First-principles data

With r2SCAN+rVV10, we obtain for the (230) surface of Mg2GaSbN4 (Pc) a γ_surf of 1.76 J/m². Calculations on Au1 In1 Sr1 (Pnma) with r2SCAN+rVV10 yield a modulus of rigidity (G) of 22 GPa and an E-modulus of 60 GPa. Calculations on CaNi4O8 (R-3m) with DFT-r2SCAN yield a cell volume per atom of 11.9 Å³/atom. With r2SCAN's bands fitted to HSE06's (with spin-orbit coupling), we obtain for F5 Li1 Zn2 (Cmcm) an electronic band gap used (HSE06 hybrid functional, spin-orbit effects included) of 6.58 eV. With r2SCAN+rVV10, we obtain for barium selenite (P21/m) a modulus of rigidity (G) of 29 GPa and an E-modulus of 74 GPa. With DFT-r2SCAN, we obtain for Ge2 N2 O1 (Cmc21) a heat of formation of -0.66 eV atom⁻¹. Calculations on Bi1 Rb1 Te2 (R-3m) with r2SCAN+rVV10 yield a total magnetic moment per atom of 0.00 μB per atom. With r2SCAN0, we obtain for Mg7Al22O40 (Cm) a total magnetic moment per atom of 0.00 μB per atom. With r2SCAN+rVV10, we obtain for the (301) In1 Pd1 Sn2 surface (Cmce) a γ_surf of 0.86 J/m². Calculations on CoAl2O4 (Fd-3m) with DFT-HSE06 yield a calculated direct band gap of 5.20 eV, a ρ of 4.43 g cm⁻³ and a ΔE vs. competing phases of -60 meV atom⁻¹. In experiments on it, the density is 4370 kg/m³ (291 K). In experiments on CoAl2O4 (Fd-3m), the band gap is 3.9 eV (powder, nanostructure, diffuse reflectance). With DFT-r2SCAN, we obtain for CeHf3N4 (R-3m) a bulk modulus K of 237 GPa. With DFT-r2SCAN, we obtain for the (01-12) Ag1 Ga2 Sc3 surface (P-3m1) a work function φ of 3.39 eV.